With PBE, we obtain for AlInZnO₄ (Imma) (+1.12% shear strain between [100] and [001]) an electron effective mass m* of 0.24 m₀.

With PBE, we obtain for ZrGeSi4N8 (Pm) a length of lattice vector a of 7.924 Å, a lattice constant b of 3.031 Å, a c-axis length of 7.958 Å, a theoretical density of 3.828 g/cm^3, a mean nearest-neighbour (NN) spacing of 1.772 Å and a lattice parameter β (conventional cell) of 118.2 deg.

Calculations on rock-salt tantalum carbide (Fm3̄m) with r²SCAN+rVV10 yield a V/N of 11.1 Å^3/atom. Experimentally, TaC (Fm-3m) has a volume of 11.04 Å³/atom (diffraction).

Calculations on MnSe (I-4m2) (+2% biaxial strain in the (110) plane, other dimensions held) with LDA yield a maximum phonon frequency at Γ (simulation cell) of 238.9 cm^-1, a maximum spin magnetic moment on a single atom of 3.815 μ_B, a total energy per atom referenced to zero strain of 5.721 meV/atom and an average in-plane stress (tensile positive) of 2.139 GPa.

With r²SCAN, we obtain for ordered BeTe₀.₂₅S₁.₇₅ (F4̄3m) an E_f of -0.52 eV atom⁻¹.

Calculations on Ni5Ge2Si3 (C2/m) with LDA (remark: doubtful: it includes the strain energy of another functional's geometry) yield an E_f of -0.32 eV atom⁻¹.

With LDA, we obtain for Pd₅Hf (F4̄3m) a density of states within about 0.2 eV of the Fermi energy of 0.724 states/eV per atom.

With GFN1-xTB (tight binding), we obtain for C (Fd-3m) a V/N of 5.6 Å^3/atom. Experimentally, C (Fd-3m) has a volume of 5.67 Å³/atom (283 K, diffraction).

Calculations on ordered In₀.₅Ga₀.₅Bi (R3m) with RPBE+D3 yield a density of states within about 0.2 eV of the Fermi energy of 0.128 states/eV per atom.

Calculations on ZrCr4N5 (I4/mmm) with PET-OMat-S (machine-learned potential) yield an elastic stiffness coefficient c44 of 89.61 GPa, a ν_VRH of 0.221, a longitudinal sound velocity v_l (polycrystalline) of 7.471 km s⁻¹, an aggregate shear-wave velocity V_S of 4.473 km s⁻¹ and a Debye characteristic temperature from elastic data of 689.1 K.

With PBEsol, we obtain for CoRuSi₄ (R3̄m) (at 10 GPa) a (V − V_0)/V_0 of -4.694 %.

Calculations on HfSSe (C2/m) (+0.75% shear strain between [010] and [001]) with optB88-vdW yield a lowest q = 0 optical phonon frequency ν_opt (minus sign if imaginary) of 52.24 cm^-1.

With LDA, we obtain for AgCsF₂ (R3̄m) an electron effective mass m* of 0.45 m₀.

With MACE-MPA-0+D3(BJ) (machine-learned potential), we obtain for Pb₂CO₂ (I4̄m2) a lowest q = 0 optical phonon frequency ν_opt (minus sign if imaginary) of 28.94 cm^-1.

With PBE, we obtain for Ta3SbO10 (Pm) (+0.75% uniaxial strain along [010]) a total energy per atom referenced to zero strain of 1.351 meV/atom and an axial stress under uniaxial loading (tensile positive) of 4.481 GPa.

With PBE+D3(BJ), we obtain for α-quartz silica (P3₂21) a Hill-averaged shear modulus G_H of 41.27 GPa, an E_Hill of 90.13 GPa, an elastic stiffness coefficient c11 of 78.58 GPa, an elastic stiffness coefficient c12 of 9.55 GPa and an elastic stiffness coefficient c13 of 13.56 GPa. Experimentally, it has a shear modulus of 44.3 GPa (295 K, Voigt-Reuss-Hill average of measured elastic constants), a Young's modulus of 95.6 GPa (single crystal, Hill average of measured single-crystal constants), a C11 of 86.7 GPa (quartz, trigonal, single crystal), a C12 of 6.99 GPa (α-quartz, single crystal, 298 K) and a C13 of 11.9 GPa (quartz, single crystal, 293 K).

With rev-vdW-DF2, we obtain for NbReTe₄ (P3m1) a length of lattice vector a of 3.655 Å, a c-axis length of 13.46 Å, a theoretical density of 8.420 g/cm^3, a mean nearest-neighbour (NN) spacing of 2.759 Å, a minimum first-shell distance around Nb of 2.804 Å and a maximum first-shell bond length around niobium of 2.804 Å.

With LDA, we obtain for β-indium sulfide a calculated energy gap of 0.95 eV. In experiments on In2S3 (I41/amd), the band gap is 2.1 eV (β, indirect).

With revPBE, we obtain for L12-ordered PtFe₃ a Debye characteristic temperature from elastic data of 190.4 K.

With r²SCAN, we obtain for OsCaO₂Se (P4/mmm) (at 12 GPa) (remark: doubtful) a density of states within about 0.2 eV of the Fermi energy of 0.419 states/eV per atom.

With PBE, we obtain for a two-dimensional (2D) nanosheet of germanium selenide (+2% biaxial strain in its plane) a total energy per atom referenced to zero strain of 4.589 meV/atom and a mean in-plane 2D stress (positive = tensile) of 0.905 N/m.

Calculations on ditungsten nitride (I4₁/amd) with LDA yield a theoretical density of 17.91 g/cm^3, a mean nearest-neighbour (NN) spacing of 2.092 Å, a length of lattice vector a of 4.236 Å, a c-axis length of 7.890 Å and a mean bond length between the W site and its 3 nearest neighbours of 2.111 Å. Measurements on W2N (cubic, Fm-3m) find a density of 17.7 g/cm³.

With PBEsol, we obtain for NbCuCo2 (P4/mmm) a calculated energy gap of 0.00 eV.

With PET-MAD-S 1.6 (machine-learned potential), we obtain for Ru₂Hf₃ (P6₃/m) an elastic stiffness coefficient c44 of 33.18 GPa, a ν_VRH of 0.398, a longitudinal sound velocity v_l (polycrystalline) of 3.829 km s⁻¹, an aggregate shear-wave velocity V_S of 1.576 km s⁻¹ and a Debye characteristic temperature from elastic data of 197.3 K.